Computed values

Within r²SCAN, hexagonal N2PbY3 (P6_3/mmc) is found to have an elongation of the Wulff shape of 1.41, a flatness of the minimum-surface-energy crystal shape of 1, a surface area fraction of the dominant form on the equilibrium crystal shape of 47 %, an average surface energy γ_avg of the Wulff particle of 1.25 J m⁻², a formation energy E_f of 5 nm NPs of -1.322 eV atom⁻¹ and a Wadell sphericity of the Wulff polyhedron of 0.93.
monoclinic MnO4W (P2/c) was studied in r²SCAN+U, where its free energy of adsorption ΔG_ads of OH equals 1.19 eV, its η_OER equals 0.95 V, its Gibbs free energy change for converting adsorbed OH to adsorbed O equals 2.18 eV and its distance of the descriptor ΔG(*O) − ΔG(*OH) from 1.6 eV equals 0.58 eV.
orthorhombic C3Ti2V (Immm) was studied in r²SCAN, where its magnetic moment equals 0.0 Bohr magnetons per atom.
Within r²SCAN, tetragonal Ce2O2Te (I4/mmm) is found to have a density of 6.77 g/cm³, an E_hull (compound itself excluded from the hull) of -124 meV per atom and a cohesive energy of 6.39 eV atom⁻¹.
Ti4VSi3 (I4/mcm) was studied in r²SCAN, where its average volume per atom equals 15 Å³ per atom.
The (101) facet of tetragonal AlPPd5 (P4/mmm) was studied in r²SCAN, where its vacuum work function equals 4.4 eV.
tetragonal Ag2GeHgTe4 (I-42m) was studied in HSE06, where its calculated lowest direct bandgap equals 0.23 eV.
Within r²SCAN+U, NiGaCrO4 (P4122) is found to have a largest atomic magnetic moment of 2.43 μ_B, a magnetisation μ_0M of 0.00 T and a magnetic energy difference ΔE = E_other − E_FM (lowest-energy other order) of -8 meV per magnetic atom.
Within r²SCAN, the (20-1) facet of monoclinic CuPt7Rh16 (Cm) is found to have a surface formation energy of 2.4 J m⁻².
Within r²SCAN, the (001) surface of ZrMo2Al4 (I4/mmm) is found to have a vacuum work function of 3.9 eV.
Within r²SCAN, tetragonal OSiY (P4/nmm) is found to have a ΔE_f of -2.2 eV atom⁻¹.
The (010) facet of orthorhombic Nb3V (Cmcm) was studied in r²SCAN, where its surface formation energy equals 2.2 J m⁻².
Within the study of doping limits (r²SCAN, against HSE06's band edges), orthorhombic Rb2S4Zn3 (Ibam) is found to have an n-type doping limit below the CBM of 0.75 eV, a p-type doping limit relative to the valence band maximum of 0.55 eV and a larger of the n-type and p-type doping limits of 0.75 eV.
triclinic CoGe8Sn3Te12 (P1) was studied in HSE06, where its calculated E_gap equals 0.0 eV.
The (110) facet of tetragonal InSc (P4/mmm) was studied in r²SCAN (remark: on (110), next to Sc), where its r2SCAN H2* dissociation barrier equals 0.50 eV, its r²SCAN barrier height E_b for dissociative chemisorption of gaseous H2 equals 0.277 eV and its E_TS(H2 dissociation, r²SCAN) equals 0.28 eV.
Within r²SCAN, the (02-21) facet of rhombohedral Fe4Ir13Nd2 (R3m) is found to have a surface formation energy of 2.2 J m⁻².
The (0001) facet of rhombohedral AsCuGeSe (R3m) was studied in r²SCAN+rVV10, where its surface formation energy equals 0.5 J m⁻².
Within QSGW with the vertex, tetragonal Al2BiP (P-4m2) is found to have a vertex-corrected QSGW band gap of 0.97 eV and a minimum direct band gap from QSGW with vertex corrections of 1.06 eV.
ZnAlON (P3m1) was studied in HSE06, where its calculated E_gap equals 3.8 eV.
rhombohedral BaK3Pt8 (R3m) was studied in r²SCAN, where its density equals 12.64 g/cm³, its E_hull (compound itself excluded from the hull) equals 14 meV per atom, its cohesive energy equals 4.63 eV atom⁻¹ and its density of states at the Fermi level equals 0.32 per eV per atom.
Within r²SCAN+rVV10, orthorhombic CdCsLaS3 (Cmcm) is found to have a smallest vertical gap to the next band up among states near the conduction band edge of 0.32 eV, an electron effective mass in the lightest direction of 0.30 m0, an electron effective mass in the heaviest direction of 0.57 m0, an energy of the lowest opposite-spin conduction state above the conduction band minimum of 0.00 eV, an energy of the next band above the CBM at the same k-point, relative to the CBM of 0.52 eV and a minimum splitting between the top two valence bands near the VBM of 0.00 eV.
The (110) facet of triclinic Ag3CuF48Ta8 (P-1) was studied in r²SCAN+D4, where its surface formation energy equals 0.2 J m⁻².
orthorhombic AlNO2Zn2 (Pca2_1) was studied in HSE06, where its calculated E_gap equals 3.1 eV.
ZnV2O6 (Pbcn) was studied in r²SCAN, where its bulk modulus equals 161 GPa. In experiments on ZnV2O6 (monoclinic ambient phase, C2/m), the bulk modulus is 129 GPa (300 K, high-pressure synchrotron powder XRD).
Within r²SCAN, the point defect V(O) (q = 0) in orthorhombic Bi2GeO5 (Cmc2_1) is found to have a change in total cell magnetization due to one vacancy of 0.00 μ_B.
Within r²SCAN+U, the (011) facet of triclinic Ca3Fe4O24V6 (P-1) is found to have a surface formation energy of 0.6 J m⁻².
Within HSE06+D3, CaPd7Se16O40 (P-1) is found to have an average volume per atom of 14 Å³ per atom.
Within RPBE, the (103) facet of triclinic B2Pd13 (P-1) is found to have a RPBE E_ads(H2O, molecular) of -0.24 eV.
monoclinic Mo11O48TeZn12 (C2) was studied in r²SCANh, where its calculated E_gap equals 3.5 eV.
The (102) surface of chalcopyrite ZnGeP2 (I-42d) was studied in the study of adsorption in HSE06+D4 (starting from r²SCAN+rVV10's structures), where its E_ads(H) from HSE06+D4 equals -0.74 eV.
Within r²SCAN, the (0001) facet of hexagonal Al (P6_3/mmc) is found to have a vacuum work function of 4.2 eV. In experiments on Al (Fm-3m), the work function is 4.2 eV (average value).
Within r²SCAN+rVV10, the (110) surface of Li2AuGe (F-43m) is found to have a surface formation energy of 1.0 J m⁻².